Simulation summary

tetragonal Th2Cd (I4/mcm) by r2SCAN meta-GGA → V/N 29.8 Å³ per atom
cubic CSn7 (P-43m) by r2SCAN meta-GGA → V/N 29.7 Å³ per atom
orthorhombic WTa2Al9 (Fmmm) by GGA-PBE → V/N 15.6 Å³ per atom
monoclinic NaLiNb2Br12 (Pc) by PBE+D3(BJ) → V/N 28.7 Å³ per atom
In2NSb (R3m) by PET-OMAD-S (machine-learned potential) → V/N 23.6 Å³ per atom
orthorhombic TiMoCo2Si2 (Pmn2_1) by SevenNet-0 (machine-learned potential) → V/N 12.8 Å³ per atom
tetragonal ordered Ta0.5Nb0.5C (P4/mmm) by GGA-PBEsol → V/N 11.0 Å³ per atom
monoclinic MgCd2ZnHg2O6 (Cm) by SevenNet-l3i5 (machine-learned potential) → V/N 15.9 Å³ per atom
orthorhombic Pb3ZrSn2O9 (Amm2) by MACE-MPA-0 (machine-learned potential) → V/N 14.7 Å³ per atom
orthorhombic Sc2TaNbO8 (Cmmm) by MACE-MPA-0 (machine-learned potential) → V/N 12.2 Å³ per atom
LaNi4Ga (P-6m2) by GGA-PBEsol → V/N 14.4 Å³ per atom
rhombohedral InGaSe3 (R3m) by PBE+D4 → V/N 25.3 Å³ per atom
elpasolite Cs2KCrF6 by r2SCAN meta-GGA → V/N 18.2 Å³ per atom; vs measured: volume 18.25 Å³/atom (diffraction)
ZrTi3S8 (Cmmm) by r2SCAN meta-GGA → V/N 20.6 Å³ per atom
B3 MgTe by SevenNet-l3i5 (machine-learned potential) → V/N 34.6 Å³ per atom; vs measured: MgTe (P63mc): volume 33.00 Å³/atom (diffraction)
tetragonal LiBeP (P4/nmm) by GGA-PBE → V/N 13.1 Å³ per atom; vs measured: volume 13.15 Å³/atom (diffraction)
tetragonal Cs2PdHgICl5 (I4mm) by SevenNet-0 (machine-learned potential) → V/N 35.0 Å³ per atom
monoclinic ordered Ge0.25Si0.75 (Cm) by GFN1-xTB (tight binding) → V/N 23.4 Å³ per atom
C54 TiSi2 by PET-OMAD-S (machine-learned potential) → V/N 13.8 Å³ per atom; vs measured: volume 14.14 Å³/atom (diffraction)
InGa2As3 (Imm2) by GGA-PBEsol → V/N 24.6 Å³ per atom
orthorhombic ordered WSi1.5Ge0.5 (Amm2) by r2SCAN meta-GGA → V/N 13.8 Å³ per atom
tetragonal TaTe4 (P4/mcc) by r2SCAN meta-GGA → V/N 30.3 Å³ per atom; vs measured: TaTe4 (P4cc): volume 28.89 Å³/atom (diffraction)
rhombohedral La2ScAlO6 (R-3) by GGA-PBEsol → V/N 11.9 Å³ per atom
cubic ordered InAs0.75P0.25 (P-43m) by PET-OMat-S+D3(BJ) (machine-learned potential) → V/N 27.8 Å³ per atom
cubic Tl3SbS4 (I-43m) by GGA-PBE → V/N 30.7 Å³ per atom; vs measured: Tl3SbS4 (P1): volume 27.74 Å³/atom (diffraction)
ZrTiO4 (P21212) by rigid-ion Morse (force field) → V/N 11.5 Å³ per atom
BaTiO3 (Pm-3m) by AM05 → V/N 12.7 Å³ per atom; vs measured: volume 13.61 Å³/atom (diffraction)
Sr2Si (Pnma) by SevenNet-l3i5 (machine-learned potential) → V/N 33.8 Å³ per atom; vs measured: volume 33.35 Å³/atom (diffraction)
scheelite-type CaSeO4 by GGA-PBE → V/N 13.2 Å³ per atom
orthorhombic MnNi2Ge2 (Cmcm) by PET-MAD-S 1.6 (machine-learned potential) (remark: doubtful: a label or description may not fit the structure that was computed) → V/N 13.5 Å³ per atom
tetragonal BaCaTi2O6 (P4/mmm) by MACE-MPA-0 (machine-learned potential) → V/N 12.4 Å³ per atom
WO3 (Pm-3m) by DFT-LDA → V/N 13.6 Å³ per atom; vs measured: WO3 (P21/c): volume 13.24 Å³/atom (diffraction)